First-principles data

InGaSe2 in P-3m1, Fe substituting for Ga, under -1.2% of biaxial strain in the (0001) plane, 12.5% Fe | PBE+D3(BJ) (remark: doubtful) | total spin magnetic moment of the cell 3 μ_B | largest local magnetic moment (spin contribution) 2.783 μ_B
Hg-Pb-Sn compound HgPb₂Sn in No. 8 | DFT (PBEsol) | DOS at the Fermi level 0.496 states/eV per atom | avg. Fermi velocity vF 10.36 10⁵ m/s
K₃Au₃Sb₂ (potassium gold antimonide) in No. 166 | DFT (PBEsol) | calculated density 6.705 g/cc | average nearest-neighbor distance 3.020 Å | lattice parameter along the a axis 6.158 Å | lattice parameter c 21.53 Å | mean interatomic distance between potassium and its 14 nearest neighbouring atoms 3.740 Å; vs lab value: a = 6.198, c = 21.52 Å (diffraction)
PbCdTe₂ (lead cadmium telluride) in No. 166, neutral Pb_Te center, relative to the pure elements, supercell of 28 atoms | DFT (PBEsol) (remark: doubtful: it includes the strain energy of another functional's geometry) | energy of formation 1.52 eV
ordered Sn₀.₃₁₂₅Ge₀.₀₆₂₅Si₀.₆₂₅ in No. 3, Ga_Sn center (site 2 of 4), substituted fraction x = 1/10 | WC | calculated electronic gap between occupied and empty levels 0.000 eV
InGaPSb in P3m1, (11-20) surface, 4.2 Å film | DFT (r2SCAN) (remark: doubtful: it includes the strain energy of another functional's geometry) | specific surface energy 0.27 J m⁻²
δ-GaSe, sheet, 3L | PBE+D3(BJ) | calculated Eg (direct) 1.292 eV; vs lab value: GaSe (P63mc): band gap 3.0 eV (film, 2 layers, 77 K, scanning tunnelling spectroscopy)
(112̄0) ordered Cs₀.₅Rb₀.₅H surface in No. 166, film 4.4 angstroms in thickness | DFT (PBE) | IP 3.21 eV
CsMn2P2 in I4/mmm, (101) surface, 11.1 Å film | DFT (LDA) | calculated bandgap 0.00 eV
CN₃Zr₄ in No. 221, Pb_Zr center (next to 2 C and 4 N), doped with 12.5% lead | optB88-vdW | electronic DOS in a window of about ±0.4 eV centered on the Fermi energy 0.311 states/eV per atom
ZrVP (zirconium vanadium phosphide) in No. 62 | DFT (PBEsol) | electronic DOS in a window of about ±0.4 eV centered on the Fermi energy 0.506 states/eV per atom
YScN₂ (yttrium scandium nitride) in No. 123, (110) surface, film 11.7 angstroms in thickness | AM05 | vacuum work function 2.86 eV
NbW₂Si₆ (niobium tungsten silicide) in No. 12 | optB88-vdW | electronic DOS in a window of about ±0.2 eV centered on the Fermi energy 0.254 states/eV per atom
Sr4Ca4SnGe3 in Pm | vdW-DF-C09 | calculated bandgap 0.38 eV
GeBiSbTe4 in R3m | DFT (LDA) | enthalpy of formation -0.14 eV/atom
CuGaSSe in P3m1, (11-20) surface, 7.7 Å film | PET-MAD-S 1.6 (machine-learned potential) | specific surface energy 0.19 J m⁻²
(100) ordered Zr₀.₅Ti₀.₅GeSi surface in No. 5, film 4.4 angstroms in thickness | rSCAN (remark: doubtful: it includes the strain energy of another functional's geometry) | specific surface energy 1.25 J m⁻²
CGeSn₂ in No. 160 | MACE-MPA-0 (machine-learned potential) | volume 22.2 A^3/atom
LaI in P63/mmc, (11-20) surface, 8.0 Å film | DFT (PBEsol) | calculated bandgap 0.00 eV
ordered Hf₀.₅Zr₀.₅SiO₄ in No. 82, neutral V_Si center (site 2 of 2), 60-atom supercell | DFT (PBE) | avg. 1NN radial relaxation around the defect (+ outward, − inward) 0.189 Å | maximum change in position of a host atom 0.200 Å
rock salt BaSe in No. 225 | DFT (r2SCAN) | lattice parameter along the a axis 6.645 Å | calculated density 4.897 g/cc | average nearest-neighbor distance 3.322 Å | shortest interatomic contact 3.322 Å; vs lab value: a = 6.6 Å (cubic, 298 K), density 5.02 g/cm³ (B1)
(101̄0) O1-LiS₂Ti surface, film 14.7 angstroms in thickness | DFT (r2SCAN) | calculated bandgap 0.00 eV
Mn-Au compound Mn₂Au₅ in No. 12, (100) surface, film 9.0 angstroms in thickness | DFT (PBEsol) | vacuum work function 4.75 eV
(010) Pb₆SSe₅ surface in No. 12, film 19.7 angstroms in thickness | DFT (PBE) | average nearest-neighbor distance 2.967 Å | film thickness measured between the outermost atomic centers 17.48 Å | shortest interatomic contact 2.801 Å
hexagonal Gd2O3 in P-3m1, (0001) surface, 17.3 Å film | rigid-ion Morse (force field) | specific surface energy 0.55 J m⁻²
delta-MoN in No. 186, neutral Oᵢ center, Mo-rich limit, 32-atom supercell | DFT (PBEsol) | energy of formation 4.28 eV
eta-AuSn4 in Ccce, (001) surface, 6.7 Å film | DFT (PBEsol) (remark: doubtful: it includes the strain energy of another functional's geometry) | specific surface energy 0.61 J m⁻²
(010) GeSb₂SnTe₅ surface in No. 8, film 12.2 angstroms in thickness | hybrid DFT (HSE06) | E_vac − E_CBM 3.88 eV
ordered GeS₀.₅Se₀.₅ in No. 6 | HSE06@PBE | calculated bandgap 1.43 eV; vs lab value: GeS0.5Se0.5 (alloy, Pnma): band gap 1.28 eV (optical absorption)
Pd4S in P-421c, (100) surface, 7.8 Å film | CHGNet 0.3.0 (machine-learned potential) | specific surface energy 0.70 J m⁻²
Janus SnSSe in P3m1 | LDA (VWN) | calculated Eg (direct) 1.008 eV
TaNb2CN2 in Immm, (010) surface, 4.4 Å film | DFT (PBE) (remark: doubtful: it includes the strain energy of another functional's geometry) | specific surface energy 1.15 J m⁻²